Measurements on BaO (Fm-3m) find a highest zone-centre phonon of 146 cm⁻¹ (infrared TO mode). At the DFT (PBEsol) level, rock-salt BaO in Fm-3m (remark: without LO-TO splitting) shows an ω_max(Γ) of 95 1/cm.
At the CHGNet 0.3.0 (machine-learned potential) level, CaGa2P2 in P6_3/mmc, no. 194 ((0001) plane strained biaxially by +2.4%, remaining dimensions unchanged) (remark: without LO-TO splitting) shows an ω_max(Γ) of 195 1/cm.
Measurements on Si0.5Ge0.5 (diamond-type random alloy, Fd-3m) find a highest zone-centre phonon of 490 cm⁻¹ (film, 300 K, Raman scattering). At the DFT (PBEsol) level, SiGe in P3m1 (+1% biaxial strain in the (0001) plane) (remark: without LO-TO splitting) shows an ω_max(Γ) of 472 1/cm.
At the SevenNet-l3i5 (machine-learned potential) level, In3AlO6 in R3, no. 146 (remark: without LO-TO splitting) shows an ω_max(Γ) of 614 1/cm.